Calculated properties

formula  symmetry  case  functional  remark  result  experimental value
Zr₃AlN  Cmcm  -  LAK  -  volume 18 A^3/atom  -
ScGa₄AlN₆  P3m1  -  LDA  doubtful: it includes the strain energy of another functional's geometry  formation enthalpy -1.1 eV per atom  -
In2Al2AsSb3  Pmm2  +1.6% biaxial strain in the (100) plane  PBE  -  volume 32 A^3/atom  -
SrO₂  I4/mmm  -  PBEsol  without LO-TO splitting  highest optical phonon frequency at Γ 936 cm⁻¹  highest zone-centre phonon 865 cm⁻¹ (powder, Raman)
SiSn  P63mc  +0.5% biaxial strain in the (0001) plane  CHGNet 0.3.0 (machine-learned potential)  -  volume 28 A^3/atom  -
ZrMoPCl  Pmm2  -  r²SCAN  -  density of states N(E) averaged over approximately EF ± 0.2 eV 0.420 states/eV per atom; Fermi velocity averaged over the Fermi surface 2.873 10⁵ m/s  -
ScGa₂AlO₆  P4/mmm  -  PBEsol  -  length of lattice vector a 3.815 Å; lattice constant c 7.824 Å; theoretical density 4.481 g/cc; mean nearest-neighbour distance 1.989 Å; minimum distance from Sc to its nearest neighbors 1.908 Å; longest Sc bond length in the first coordination shell 2.103 Å  -
ordered Si₀.₅Ge₀.₅  P3m1  -  LDA  -  computed band gap 0.3 eV  Si0.5Ge0.5 (alloy, amorphous): optical gap 1.43 eV (film, hydrogenated a-Si,Ge:H, about 50 at.% Ge, magnetron sputtered, Tauc plot)
Pb₂TiVS₆  Pmm2  -  r²SCAN  -  largest atomic spin magnetic moment 0.916 Bohr magnetons  -
Fe₅Co₃Pt₂  P4/mmm  -  PET-OMat-S (machine-learned potential)  -  volume 12 A^3/atom  -
Bi₂TaSbO₈  Cmmm  -  PBE  -  total energy with respect to the Immm-ordered phase 0.276 meV per atom  -
Fe  I4/mmm  -  PBE  -  length of lattice vector a 2.430 Å; lattice constant c 3.700 Å; theoretical density 8.490 g/cc; mean nearest-neighbour distance 2.430 Å; minimum distance from Fe to its nearest neighbors 2.430 Å; longest Fe bond length in the first coordination shell 2.525 Å  Fe (α, Im-3m): density 7.87 g/cm³
zinc-blende CdS  F-43m  -  PBEsol  -  GH 17.63 GPa; aggregate Young's modulus Y (VRH) 48.28 GPa; energy relative to wurtzite 1.66 meV per atom; ν_VRH 0.369; longitudinal wave speed cL in a polycrystal 4.182 km/s  CdS (P63mc): Young's modulus 42 GPa, Poisson's ratio 0.364 (isotropic average of measured elastic constants), longitudinal speed of sound 4.5 km/s (single crystal, 300 K, piezoelectrically active mode); CdS (hexagonal, P63mc): shear modulus 15 GPa (polycrystal, 293 K)
RbCd3CoF9  Cc  -  PBE+U  -  magnetization M 0.2 Bohr magnetons per atom  -
MgCrO₄  I4₁/amd  -  MACE-MPA-0 (machine-learned potential)  without LO-TO splitting  highest optical phonon frequency at Γ 894 cm⁻¹  -
In₅Sb₄Bi  R3m  +2.4% isotropic strain within the (0001) plane  PBEsol  -  strain along the (0001) plane normal -1.543 %  -